Computed values

| crystal | symmetry | case | measured | theory | calculated band gap [eV] |
|---|---|---|---|---|---|
| Hg₂S₄SeZn₃ | I-4m2, #119 | - | - | HSE06 | 1.75 |
| Li2PbSn | F-43m | - | - | HSE06 | 0.00 |
| AlCu₉IrNi | P3m1, #156 | - | - | HSE06 | 0.00 |
| HfZrNi2Au2Al2 | P3m1 | - | - | HSE06 | 0.00 |
| Co4Pd4Pt5 | I4/m | - | - | r²SCAN | 0.00 |
| GaAsS4 | I-4 | - | - | HISS+SOC | 3.58 |
| ordered SnS₁.₅Te₀.₅ | P3m1, #156 | +3% [1-100] uniaxial strain | - | SCAN | 0.00 |
| MgTe | F-43m | -0.5% biaxial strain in the (110) plane | unstrained MgTe (F-43m): band gap 3.5 eV (quoted in the Experimental column of Table 1) | WC | 2.34 |